Task: estimate the HSE06@PBE result for the (1 1 0) face of zinc-blende GaP (F4̄3m, #216) (d_slab = 7.8 Å).
Answer: electron affinity (EA) 3.85 eV
When the (110) surface of GaP (F-43m) is measured, the electron affinity is 3.74 eV ((110) face, photoemission ionisation energy less the band gap).

Task: estimate the DFT (PBEsol) result for the (112̄0) face of ordered Mg₀.₅Zn₀.₅O (P3m1, #156) (d_slab = 8.2 Å).
Answer: average nearest-neighbour interatomic distance 1.924 Å, z_max − z_min of the slab's atomic positions 6.580 Å and closest atom–atom distance 1.868 Å

Q: What does optB88-vdW give for the (0 1 0) face of Pb₆SeS₅ (C2/m, #12) (d_slab = 12.8 Å) (remark: doubtful: it includes the strain energy of another functional's geometry)?
A: The surface energy is 0.47 J/m2.

Task: estimate the DFT (PBEsol) result for a neutral Nb-on-Co antisite in NbCo2 (Fd-3m) (24-atom cell).
Answer: average displacement of first-nearest-neighbor atoms away from the defect site 0.036 Å and maximum change in position of a host atom 0.113 Å

Q: What does MACE-MPA-0 (machine-learned potential) give for B₆P₅N (Cm, #8)?
A: The enthalpy of formation is -0.34 eV/atom.

Task: estimate the HSE06 hybrid DFT result for the (1 0 0) face of RuSeTe (Pmn2₁, #31) (d_slab = 3.9 Å).
Answer: theoretical E_gap 0.00 eV

Q: What does HSE06 hybrid DFT give for the (0 1 0) face of aluminum indium arsenide Al₅InAs₆ (Cm, #8) (d_slab = 12.2 Å)?
A: The electron affinity (EA) is 4.10 eV.

Q: What does SevenNet-0 (machine-learned potential) give for Li substituting for Zn in ZnAl2O4 spinel (Fd-3m) (1 in 4)?
A: The substitutional energy is 0.42 eV.